First-principles data

HfLi4Zn in F-43m | HSE06 | density of states N(E) averaged over approximately E_F ± 0.2 eV: 0.239 states/eV per atom
BiNiO3 in Imma, orthorhombic | r2SCAN | density of states N(E) averaged over approximately E_F ± 0.2 eV: 0.185 states/eV per atom | spin polarization near E_F: 77.94 % | max. atomic spin moment m_s: 0.991 μB; vs expt.: BiNiO3 (P-1): ordered moment 1.76 μB (for Ni, 5 K, neutron powder diffraction)
Ti3MoC4 in R-3m, rhombohedral | r²SCAN+SOC | density of states N(E) averaged over approximately E_F ± 0.2 eV: 0.262 states/eV per atom
Pt2Ni3Sn4 in P3m1, trigonal | PBEsol | density of states N(E) averaged over approximately E_F ± 0.2 eV: 0.456 states/eV per atom | G_Hill: 56.62 GPa | isotropic Young's modulus in the Voigt–Reuss–Hill (VRH) scheme: 150.1 GPa | elastic stiffness constant C11: 212.6 GPa | elastic stiffness constant C12: 125.1 GPa | elastic stiffness constant C13: 87.30 GPa
Y3Au2Ag3 in P-62m, hexagonal, uniaxially strained by +1% along [11-20] | PBEsol | density of states N(E) averaged over approximately E_F ± 0.2 eV: 0.601 states/eV per atom | E(ε) − E(0): 0.517 meV/atom | uniaxial tensile stress (negative in compression): 0.859 GPa
V2IrNi2Si4 in P3m1, trigonal, uniaxially strained by -1% along [0001] | r2SCAN | density of states N(E) averaged over approximately E_F ± 0.2 eV: 0.412 states/eV per atom | spin polarization near E_F: 10.91 % | max. atomic spin moment m_s: 0.949 μB
Y4AsSb3 in Cmmm | HSE06 | density of states N(E) averaged over approximately E_F ± 0.2 eV: 0.083 states/eV per atom
Lu3GaO in Pm-3m, cubic | r2SCAN | density of states N(E) averaged over approximately E_F ± 0.2 eV: 0.597 states/eV per atom | G_Hill: 49.65 GPa | isotropic Young's modulus in the Voigt–Reuss–Hill (VRH) scheme: 127.7 GPa | elastic stiffness constant C11: 179.6 GPa | elastic stiffness constant C12: 58.99 GPa | elastic stiffness constant C44: 43.60 GPa
Zr3W2 in I4/mmm, +1.6% uniaxial strain along [001] | PBEsol | density of states N(E) averaged over approximately E_F ± 0.2 eV: 1.494 states/eV per atom | E(ε) − E(0): 1.318 meV/atom | uniaxial tensile stress (negative in compression): 1.578 GPa
Cr6IrRh in Pm-3, +2% biaxial strain in the (001) plane, other dimensions held | r2SCAN | density of states N(E) averaged over approximately E_F ± 0.2 eV: 1.504 states/eV per atom | average of the two in-plane principal stresses (tension taken as positive): 12.03 GPa
Pt5Cu in Cmmm, on the lattice of Pt5Au | LDA | density of states N(E) averaged over approximately E_F ± 0.2 eV: 1.148 states/eV per atom
TiMo2S2Se4 in P3m1, -3% uniaxial strain along [1-100] | rev-vdW-DF2 | density of states N(E) averaged over approximately E_F ± 0.2 eV: 0.253 states/eV per atom | E(ε) − E(0): 9.156 meV/atom | uniaxial tensile stress (negative in compression): -4.756 GPa
Cr2C in I4/mcm, tetragonal, at the lattice parameters of Cr2B | r2SCAN | density of states N(E) averaged over approximately E_F ± 0.2 eV: 0.839 states/eV per atom
Ta6PtAl in Pm-3 | r²SCAN+SOC | density of states N(E) averaged over approximately E_F ± 0.2 eV: 0.936 states/eV per atom
Ni3In in P6_3/mmc, hexagonal, under 4 GPa pressure | HSE06 | density of states N(E) averaged over approximately E_F ± 0.2 eV: 0.366 states/eV per atom | spin polarization near E_F: -30.35 % | max. atomic spin moment m_s: 0.650 μB
Ti4GeC2P in P-6m2, hexagonal | r2SCAN | density of states N(E) averaged over approximately E_F ± 0.2 eV: 0.379 states/eV per atom